Computed values

Q: What does r2SCAN meta-GGA give for Ti4NiAg in Cmmm?
A: The lowest optical phonon at the zone centre (negative if imaginary) is -78.12 cm⁻¹.

Q: What does B3LYP give for gamma-H4NBr (ε_[100] = +1.5%, uniaxial)?
A: The calculated band gap is 5.87 eV.

Q: What does rev-vdW-DF2 give for PdPtAgGa in I4/mmm (+2% equibiaxial strain in (001))?
A: The volume is 15.8 Å³/atom.

Q: What does DFT-LDA give for YRh2NiB in P4/mmm (+2% uniaxial strain along [100], other dimensions held)?
A: The density of states within about 0.2 eV of the Fermi level is 0.070 states/eV per atom.

Q: What does MACE-MPA-0 (machine-learned potential) give for Au2Ag3 in C2/m (remark: without LO-TO splitting)?
A: The top optical phonon is 132 cm-1.

Q: What does optB88-vdW give for Ag2HgSnS4 in I-42m (remark: without LO-TO splitting)?
A: The top optical phonon is 302 cm-1.

Task: estimate the HSE06 hybrid DFT result for TiTaMoRh in F-43m.
Answer: calculated band gap 0.00 eV

Q: What does BEEF-vdW give for Pb3MgSnTe5 in R3m?
A: The volume is 34.1 Å³/atom.

Task: estimate the DSH result for Li9NSe3 in Pm-3m (on the lattice of Li9NS3).
Answer: calculated band gap 3.86 eV

Task: estimate the HSE06 hybrid DFT result for CsCaBN2 in I-4m2.
Answer: volume 24.7 Å³/atom

Q: What does PET-OMAD-S (machine-learned potential) give for YTi3B8 in P6/mmm?
A: The shear modulus (Hill average) is 208.8 GPa, the Young's modulus (Hill average) is 480.9 GPa, the elastic constant C11 is 572.8 GPa, the elastic constant C12 is 66.14 GPa, the elastic constant C13 is 119.4 GPa and the elastic constant C33 is 349.2 GPa.

Task: estimate the DFT (PBEsol) result for HfZrN2O in I4mm.
Answer: shear modulus (Hill average) 41.08 GPa, Young's modulus (Hill average) 113.7 GPa, elastic constant C11 200.0 GPa, elastic constant C12 139.1 GPa and elastic constant C13 132.1 GPa

Task: estimate the DFT (PBEsol) result for MgZnCdO3 in P1.
Answer: volume 13.1 Å³/atom

Q: What does r2SCAN+rVV10 give for D019 WCo3 in P63/mmc (-2% equibiaxial strain in (0001))?
A: The density of states within about 0.2 eV of the Fermi level is 0.586 states/eV per atom, the spin polarisation near the Fermi level is 15.26 %, the largest spin moment on one atom is 0.712 μB, the energy relative to the unstrained cell is 19.63 meV/atom and the mean in-plane stress, positive in tension is -14.71 GPa.

Task: estimate the DFT (PBEsol) result for K2PbSnP2 in P3m1.
Answer: bulk modulus 28 GPa

Q: What does SevenNet-0 (machine-learned potential) give for BeSiP2 in Pna21?
A: The volume is 16.8 Å³/atom.

Q: What does r2SCAN meta-GGA give for BaCu2Si in Pmmn?
A: The density of states within about 0.2 eV of the Fermi level is 0.316 states/eV per atom.

Task: estimate the HSEsol result for TaNi5 in F-43m (ε_[111] = +2.4%, uniaxial).
Answer: volume 11.3 Å³/atom

Q: What does SevenNet-0 (machine-learned potential) give for SnGe8Pb3 in Pmm2 (under an applied pressure of 0.5 GPa) (remark: doubtful: it relaxed to a cell whose proportions differ from the given one's by over 8%)?
A: The volume is 29.1 Å³/atom.

Q: What does PET-MAD-S 1.6 (machine-learned potential) give for In2AlP2Bi in P-3m1?
A: The elastic constant C44 is 9.79 GPa, the Poisson's ratio (Hill average) is 0.388, the longitudinal speed of sound in a polycrystal is 3.638 km/s, the transverse speed of sound in a polycrystal is 1.555 km/s and the elastic Debye temperature is 185.8 K.

Task: estimate the WC result for monoclinic ZrO2 (under an applied pressure of 15 GPa).
Answer: volume 10.5 Å³/atom
Measurements on ZrO2 (P21/c) at ambient pressure find a volume of 11.74 Å³/atom (diffraction).

Task: estimate the DFT-LDA result for HfFeIrAl in F-43m (using the HfFeIrIn cell parameters).
Answer: largest spin moment on one atom 0.000 μB

Task: estimate the HSEsol result for ordered Sn0.25Ge0.75 in R-3m.
Answer: volume 25.1 Å³/atom

Task: estimate the HSE06 hybrid DFT result for Cu2AlGaSTe3 in P1 (remark: doubtful: it includes the strain energy of another functional's geometry).
Answer: energy of mixing from Cu2Al2STe3 and Cu2Ga2STe3 in the C2 structure 0.400 meV/atom